Calculated properties

| Formula | Symmetry | System | Theory | Result | expt. |
|---|---|---|---|---|---|
| LaSO | Cmce | - | r²SCAN | computed energy gap 1.86 eV | optical gap = 2.56 eV (the onset of absorption within the sulphur pairs, at an unstated temperature, by diffuse reflectance, on a powder) |
| 2H delafossite copper indium oxide | - | - | PBE | lattice parameter a 3.360 Å; c lattice constant 11.64 Å | - |
| LuAgSe2 | P212121 | - | r²SCAN | cell volume per atom 24.0 Å^3/atom | - |
| ordered Al0.75Ga0.25N | Pm-3m | O_N (next to 6 Al), 1 of 16 replaced | PBEsol | lattice parameter a 4.122 Å; average of the 6 shortest interatomic distances from the doping site 2.121 Å; volumetric strain based on volume per atom 1.759 % | - |